At the PBE level, tetragonal ordered ZnHf0.5Zr0.5O3 in P4/mmm, no. 123 (remark: without LO-TO splitting) shows an ω_max(Γ) of 780 1/cm. According to SCAN, orthorhombic Au1 Bi1 O6 V2 in Pmm2, no. 25 has a density of states within about 0.2 eV of the Fermi energy of 0.326 states/eV per atom, a spin polarisation in the vicinity of the Fermi level of 61.45 % and a highest spin moment of any atom of 0.802 μ_B. At the MACE-MPA-0+D3(BJ) (machine-learned potential) level, rhombohedral ordered ZnSn0.5Ge0.5O3 in R3, no. 146 (under uniaxial strain of +3% in the [0001] direction) shows an average volume per atom of 11 Å^3/atom. At the rVV10 level, trigonal ordered MoSe0.5Te1.5 in P3m1, no. 156 shows an average volume per atom of 25 Å^3/atom. At the PBEsol level, SnSiO4 in C2 (+1.6% uniaxial strain along [010]) shows an electron effective mass m* of 0.63 m_e. According to PBE, monoclinic Cr2 Fe1 Se4 in C2/m, no. 12 has a density of states within about 0.2 eV of the Fermi energy of 0.789 states/eV per atom. At the rigid-ion Morse (force field) level, pyrophanite (manganese titanate) (under biaxial strain of -4.5% in the (0001) plane, other dimensions fixed) shows a total energy per atom referenced to zero strain of 64.75 meV/atom and an average in-plane stress (σxx + σyy)/2 (tensile > 0) of -22.62 GPa. At the PBE+U level, rocksalt nickel oxide (under biaxial strain of +2.4% in the (001) plane, other dimensions fixed) (remark: not the ground state) shows a calculated band-gap energy of 2.1 eV. Experiment gives unstrained NiO (Fm-3m) a band gap of 3.6 eV (direct). At the PW91 level, cubic perovskite cesium cadmium chloride shows a compression modulus of 30 GPa. According to PBEsol, orthorhombic O4 P1 V1 in Cmmm, no. 65 has a density of states within about 0.4 eV of the Fermi energy of 0.360 states/eV per atom and a highest spin moment of any atom of 1.064 μ_B. In the lab, O4 P1 V1 (Cmcm) shows an ordered moment of 0.8 μB (for V, 2 K, neutron powder diffraction). According to PBEsol, orthorhombic Cr1 N2 W1 in Pmm2, no. 25 (under uniaxial strain of +1% in the [010] direction) has a cell length a of 2.735 angstrom, a cell length b of 2.801 angstrom, a cell parameter along the c axis of 4.757 angstrom, a ρ of 12.02 g/cm3, an average nearest-neighbour interatomic distance of 2.093 angstrom and a minimum first-shell distance around N of 2.083 angstrom. At the GW (G0W0 from PBE) level, hexagonal BiTeCl (bismuth tellurochloride) in P63mc, no. 186 shows a calculated band-gap energy of 1.7 eV. In the lab, it shows a band gap of 0.7 eV (polar hexagonal layered, optical spectroscopy). According to GFN1-xTB (tight binding), rhombohedral ordered Ga0.8Al0.2P0.4As0.6 in R3m, no. 160 (-0.75% (0001) biaxial strain) has an average volume per atom of 23 Å^3/atom. At the revTPSS level, trigonal Al2 O6 Sc1 Y1 in P-3m1, no. 164 (in the unit cell of YLuAl2O6) shows an electron effective mass m* of 0.39 m_e. According to LDA, rocksalt gallium nitride has a calculated lowest direct band-gap energy E_dir of 2.947 eV. Measurements on GaN (wurtzite, P63mc) find a band gap of 3.4 eV (at Γ). According to r2SCAN+D3(BJ), tetragonal Na3 Nb1 O8 in I-42m, no. 121 has a one-third of the trace of the high-frequency dielectric tensor of 2.754, an isotropically averaged refractive index n(λ → ∞) of 1.660 and a ne − no of 0.050. At the PBE level, orthorhombic Co1 Fe2 Pd1 in Cmmm, no. 65 shows a calculated band-gap energy of 0.0 eV. At the HSE06@PBE level, trigonal Hf3 O8 Sn1 in P3m1, no. 156 (+1.6% (0001) biaxial strain) shows a calculated band-gap energy of 5.5 eV. According to LDA, tetragonal KGaO2 (potassium metagallate) in P4/mmm, no. 123 (remark: doubtful: it includes the strain energy of another functional's geometry) has an E_form of -1.7 eV per atom. At the PBEsol level, orthorhombic O6 Sc1 Sr2 Ta1 in Amm2, no. 38 shows an average volume per atom of 13 Å^3/atom. At the LDA (VWN) level, monoclinic Hf1 Si5 W3 in Cm, no. 8 shows a density of states within about 0.2 eV of the Fermi energy of 0.377 states/eV per atom. At the PBE level, orthorhombic CaSO4 (calcium sulfate) in Pmn21, no. 31 shows an electron effective mass m* of 0.53 m_e. At the GLLB-SC level, tetragonal PbTiO3 (lead titanate) in P4mm, no. 99 shows a directionally averaged hole effective mass (harmonic mean) of 0.559 m_e. According to PBEsol, wurtzite cadmium sulfide in P63mc, no. 186 (+1.2% (11-20) biaxial strain) (remark: doubtful) has a total (electronic + ionic) dielectric constant of 10. As measured, unstrained CdS (P63mc) has a static permittivity of 9.02 (300 K, for shear acoustic mode). At the PBE+D3(BJ) level, trigonal ordered Ga0.5Al0.5Se0.5S0.5 in P3m1, no. 156 (under biaxial strain of +2.4% in the (0001) plane, other dimensions fixed) shows a calculated band-gap energy of 1.2 eV. According to HSE06, cubic ordered Cs0.25K0.75Cl in Pm-3m, no. 221 (under biaxial strain of +1.6% in the (001) plane, other dimensions fixed) has a calculated lowest direct band-gap energy E_dir of 5.706 eV. According to MACE-MPA-0 (machine-learned potential), tetragonal Bi1 Fe1 Te2 Zr2 in P-4m2, no. 115 (+3% (001) biaxial strain) has an average volume per atom of 24 Å^3/atom. According to PBEsol, AuSbSSe in Amm2 (at 2 GPa) has a density of states within about 0.2 eV of the Fermi energy of 0.238 states/eV per atom and a mean Fermi speed of 8.095 10⁵ m/s. According to PET-OMat-S (machine-learned potential), cubic perovskite BaNbO3 in Pm-3m has a speed of sound (longitudinal, polycrystalline) of 6.493 km s⁻¹, a S-wave velocity of the polycrystalline material of 3.608 km s⁻¹ and a Debye characteristic temperature from elastic data of 492.7 K. At the PBEsol level, trigonal Ga3 In2 N9 Sc3 Y1 in P31m, no. 157 shows a directionally averaged hole effective mass (harmonic mean) of 0.847 m_e. According to PBEsol, orthorhombic Ni5 Pt1 in Pmmm, no. 47 (under uniaxial strain of -3% in the [001] direction) has a magnetization M of 0.6 μB per atom. According to PBEsol, zinc-blende BP in F-43m (-4.5% biaxial strain in the (111) plane) (remark: without LO-TO splitting) has an ω_max(Γ) of 891 1/cm. In the lab, unstrained BP (zinc blende, F-43m) shows a highest zone-centre phonon of 794 cm⁻¹ (300 K, Raman scattering).